We ran r2SCANh on Ca3In2O6 (Pmc21) (remark: without LO-TO splitting) and found that its highest Γ-point phonon frequency is 631 cm⁻¹.

We ran Boltzmann equation in the hybrid HSE06, with Mg's mass set to 112.4 on MgCd2Te3 (Cc) (temperature: 300, grain: 20, mass of: Mg, mass: 112.4) and found that its average κL at 300 K (HSE06 BTE, one element's mass modified) is 5.79 W/(m·K), its maximum directional κ_lat at T = 300 K from the phonon BTE with HSE06 force constants and an artificial mass for one element is 6.15 W/(m·K), its lowest directional κL at 300 K from the HSE06 phonon Boltzmann transport equation with one element's mass modified is 5.58 W/(m·K), its κph along the most conductive direction divided by κph along the least conductive at 300 K (Peierls–Boltzmann equation, HSE06, one element's mass artificially changed) is 1.10, its HSE06-BTE mean phonon thermal conductivity κph at 300 K with no isotope disorder and the mass of one element substituted is 5.88 W/(m·K) and its mean relative phonon linewidth at 300 K (BTE, HSE06, one element's mass changed) is 1.83 %.

We ran r2SCAN+rVV10 on Cu2CdGeTeS3 (Cm) and found that its bulk elastic modulus is 72 GPa.

When Y2Ni2Hg (Cmmm) is calculated with r2SCAN, Reuss's bound at 300 K, the Reuss bulk modulus KR at 300 K (r2SCAN) is 81.0 GPa.

We ran r2SCAN+rVV10 on the Ag8Se (211) surface (I4/mmm) and found that its surface formation energy is 1.05 J/m².

We ran HSE06, on the structure from r2SCANh on wurtzite-stannite Cu2CdGeS4 (Pmn21) and found that its HSE06 electronic dielectric constant is 6.48.

When Sb2Te2S (R-3m) is calculated with r2SCAN with spin-orbit coupling, the electronic band gap (r2SCAN meta-GGA, SOC included) is 0.07 eV.

We ran r²SCAN on PrPd3O4 (Pm-3n) and found that its volume is 12.8 Å³ per atom.

When the (100) surface of Ge4TeSe3 (Pmn21) is calculated with r2SCAN+rVV10, the surface formation energy is 0.30 J/m².

When CaSnO3 (R-3) is calculated with HSE06, the computed minimum direct energy gap is 5.13 eV, the computed band-gap energy (incl. SOC) is 4.85 eV, the theoretical density is 5.14 g/cm3 and the energy relative to competing phases is -10 meV atom⁻¹. As measured, CaSnO3 (R-3) has a band gap of 4.4 eV (powder, optical absorption). As measured, CaSnO3 (perovskite type, Pnma) has a density of 5.572 g/cm³ (X-ray cell volume).

When ThCr2Si2-type ScCo2Si2 is calculated with r²SCAN, the theoretical density is 5.43 g/cm3, the energy relative to competing phases is -58 meV atom⁻¹, the cohesive energy of the solid is 5.28 eV atom⁻¹ and the density of states at the Fermi energy is 0.42 per eV per atom.

We ran r²SCAN on ZnBe3Se4 (I-42m) and found that its theoretical density is 4.59 g/cm3, its energy relative to competing phases is 15 meV atom⁻¹ and its cohesive energy of the solid is 3.77 eV atom⁻¹.